Simulation summary

Cd6S4SeTe (Cm, monoclinic) by r2SCAN50 => theoretical band gap 3.49 eV
C12H8AgN5O3 (C2, monoclinic), at 2 GPa by r2SCAN+D3(BJ) => theoretical band gap 1.75 eV
nickeline (NiAs) (P63/mmc, hexagonal) by r2SCAN+SOC => theoretical band gap 0.00 eV; vs lab value: band gap 0 eV (niccolite, metallic, no gap)
C6H2F4O2 (P21/c, monoclinic), +1% biaxial strain in the (010) plane by rVV10 => theoretical band gap 2.67 eV
Au2Ga (P63/mmc, hexagonal) by DFT-r2SCAN => theoretical band gap 0.00 eV
La3MnSb5 (P63/mcm, hexagonal) by PBEsol+DMFT => theoretical band gap 0.00 eV
InAl4P4As (I-4, tetragonal), on the lattice of GaAl4P4As by DFT-HSE06 => theoretical band gap 2.25 eV
Ga2SbPAs2 (P3m1, trigonal), on the lattice of Ga2AlPAs2 by DFT-HSE06 => theoretical band gap 0.00 eV
Mo2As3 (C2/m), +2% uniaxial strain along [001], other dimensions held by DFT-HSE06 => theoretical band gap 0.00 eV
Ga2SiGeO6 (P31m, trigonal), at 12 GPa by DFT-r2SCAN => theoretical band gap 4.41 eV
CaScS2 (R-3m, rhombohedral) by HSE12s => theoretical band gap 0.00 eV
Ba4Pt (Pm-3m, cubic), +0.75% biaxial strain in the (001) plane by DFT-HSE06 => theoretical band gap 0.00 eV
Pb3SeTe2 (Cmmm, orthorhombic) by DFT-HSE06 => theoretical band gap 0.00 eV
Zr6CSn (R-3, rhombohedral) by DFT-HSE06 => theoretical band gap 0.00 eV
AlB4Sb3As2 (R3m), +2.25% uniaxial strain along [11-20] by DFT-PBEsol => theoretical band gap 0.00 eV
Ir3Fe3Cu2 (Cmmm, orthorhombic) by DFT-HSE06 => theoretical band gap 0.00 eV
rock-salt AgCl (Fm-3m, cubic) by GW (G₀W₀@PBE) => theoretical band gap 2.13 eV; vs lab value: band gap 3.0 eV
ZrTi3S8 (R-3m, rhombohedral) by HSE06+D3(BJ) => theoretical band gap 0.56 eV
Zn2Hg2SSe3 (P3m1), +2.4% biaxial strain in the (0001) plane by r2SCAN+rVV10 => theoretical band gap 0.24 eV
NaCdF3 (Pm-3m, cubic) by GW (G₀W₀@r2SCAN) => theoretical band gap 5.98 eV
Zr6Ge2N (P-31m), -2% biaxial strain in the (11-20) plane by DFT-r2SCAN => theoretical band gap 0.00 eV
CeFeGe2 (Cmcm) by HISS => theoretical band gap 0.00 eV
PbSi7C3Ge5 (R3m), at 4 GPa by HSE12 => theoretical band gap 0.00 eV
Fe2B (I4/mcm), at 4.5 GPa by rSCAN => theoretical band gap 0.00 eV; vs lab value: Fe2B (I4/mcm) at ambient pressure: band gap 0 eV (a metal, no gap)
Pt2Cu3 (R-3m, rhombohedral), on the lattice of Co2Cu3 by HSE12s => theoretical band gap 0.00 eV
Ti3MoAl2 (P4/mmm), at 8 GPa by DFT-HSE06 => theoretical band gap 0.00 eV
Cu2ZnGeSe4 (Fmm2) by DFT-HSE06 => theoretical band gap 0.84 eV; vs lab value: Cu2ZnGeSe4 (tetragonal): band gap 1.63 eV
PdPtTi2 (Pm, monoclinic), on the lattice of NiPdTi2 by DFT-r2SCAN => theoretical band gap 0.00 eV
Bi4SSeTe4 (R3m, rhombohedral) by r2SCAN+rVV10 => theoretical band gap 0.31 eV
Te3Se4 (C2/m, monoclinic) by rev-vdW-DF2 => theoretical band gap 0.00 eV
Ce2S2Te (P-3m1, trigonal) by mTASK => theoretical band gap 0.00 eV
C30H12O4 (P-1), at 8 GPa by HSE06+D3(BJ) => theoretical band gap 1.44 eV; vs lab value: C30H12O4 (P-1): optical gap 2.2 eV (film, UV-vis absorption onset)